Simulation summary

InGa4Al3Sb6As2 [Pm] | DFT-PBEsol | enthalpy of formation: -0.15 eV atom⁻¹
Ta2Sn4S10TeSe, sheet | PET-MAD-S 1.6 (machine-learned potential) | enthalpy of formation: -0.67 eV atom⁻¹
Al2GaO6Sc [#146] | DFT (LDA) (remark: doubtful: it includes the strain energy of another functional's geometry) | enthalpy of formation: -3.26 eV atom⁻¹
Al4Ga4InN10Y [#6] | SevenNet-0 (machine-learned potential) | enthalpy of formation: -0.59 eV atom⁻¹
ordered Mg0.5Cd0.5SnSi2O6 [#5] | MACE-MPA-0 (machine-learned potential) | enthalpy of formation: -2.44 eV atom⁻¹
ordered PtSi0.5Ge0.5 [#26] | DFT-PBE (remark: doubtful: it includes the strain energy of another functional's geometry) | enthalpy of formation: -0.52 eV atom⁻¹
ordered K6CTe0.5Se0.5 [#10] | DFT-PBEsol | enthalpy of formation: 0.26 eV atom⁻¹
BaSr2Zr2SnO9 [Cmmm] | DFT-PBEsol | enthalpy of formation: -3.19 eV atom⁻¹
Cd3PbS6Sn2 [#6] | DFT-PBE | enthalpy of formation: -0.48 eV atom⁻¹
GePdPtSi [#31] | DFT-PBEsol | enthalpy of formation: -0.61 eV atom⁻¹
AlCu [#166] | PET-MAD-S 1.6 (machine-learned potential) | enthalpy of formation: -0.11 eV atom⁻¹; vs experiment: AlCu (C2/m): formation enthalpy = -0.212 eV/atom (298 K)
Ti3Co2NiGe3 [Amm2] | SevenNet-0 (machine-learned potential) | enthalpy of formation: -0.67 eV atom⁻¹
RuCo4 [C2/m] | DFT-PBEsol | enthalpy of formation: 0.12 eV atom⁻¹
Ge2N4Si [#11] | PBEsol+D3 (remark: doubtful: it includes the strain energy of another functional's geometry) | enthalpy of formation: -0.53 eV atom⁻¹
vacancy-ordered double perovskite Rb2SnBr6 [Fm-3m] | DFT-r2SCAN | enthalpy of formation: -1.52 eV atom⁻¹
ordered W0.75Mo0.25Se1.25S0.25Te0.5 [#6] | PW91 (remark: doubtful: it includes the strain energy of another functional's geometry) | enthalpy of formation: -0.49 eV atom⁻¹
Al2CS [#160] | DFT-PBE | enthalpy of formation: -0.48 eV atom⁻¹
SnPb5Ge6Si8 [Pm] | DFT-PBE | enthalpy of formation: 0.29 eV atom⁻¹
MoSi6W2 [#12] | SevenNet-0 (machine-learned potential) | enthalpy of formation: -0.47 eV atom⁻¹
GaPt9Sn2 [#164] | DFT-PBE (remark: doubtful: it includes the strain energy of another functional's geometry) | enthalpy of formation: -0.35 eV atom⁻¹
CaZnCu4O6 [Pmm2] | DFT-r2SCAN (remark: doubtful: it includes the strain energy of another functional's geometry) | enthalpy of formation: -1.26 eV atom⁻¹
Ge2S5SbSc [#156] | optB88-vdW (remark: doubtful: it includes the strain energy of another functional's geometry) | enthalpy of formation: -0.92 eV atom⁻¹
Sb2Te3 [#62] | r2SCAN+rVV10 | enthalpy of formation: -0.10 eV atom⁻¹; vs experiment: Sb2Te3 (rhombohedral, R-3m): formation enthalpy = -56.5 kJ/mol (298 K)
Cs4Sb3As2P [Cm] | DFT-PBE | enthalpy of formation: -0.41 eV atom⁻¹
Bh CoPt [#187] | DFT (LDA) (remark: doubtful: it includes the strain energy of another functional's geometry) | enthalpy of formation: 0.02 eV atom⁻¹; vs experiment: CoPt (P4/mmm): formation enthalpy = -26.8 kJ/mol (ordered)
ordered CoAl0.25Ga0.75 [#229] | DFT-r2SCAN | enthalpy of formation: -0.27 eV atom⁻¹
Al3GaAs2N2 [Fmm2] | PET-OMat-S (machine-learned potential) | enthalpy of formation: -0.49 eV atom⁻¹
ordered Sn0.5Ge0.5Se [#26], 2D sheet, 1 monolayer | rev-vdW-DF2 | enthalpy of formation: -0.21 eV atom⁻¹
B27 SiTi | DFT-PBE | enthalpy of formation: -0.77 eV atom⁻¹; vs experiment: formation enthalpy = -39.2 kcal/mol (orthorhombic)
CoAgSi2 [Pmc21] | DFT-PBE (remark: doubtful: it includes the strain energy of another functional's geometry) | enthalpy of formation: -0.08 eV atom⁻¹
Mo3NbTaTi [#35] | PET-OMat-S (machine-learned potential) | enthalpy of formation: -0.07 eV atom⁻¹
NaO3Ta [#161] | SevenNet-0 (machine-learned potential) | enthalpy of formation: -2.69 eV atom⁻¹; vs experiment: NaO3Ta (orthorhombic perovskite, Pnma): formation enthalpy = -1378 kJ/mol (powder, 298 K, oxide melt solution calorimetry with thermochemical cycle)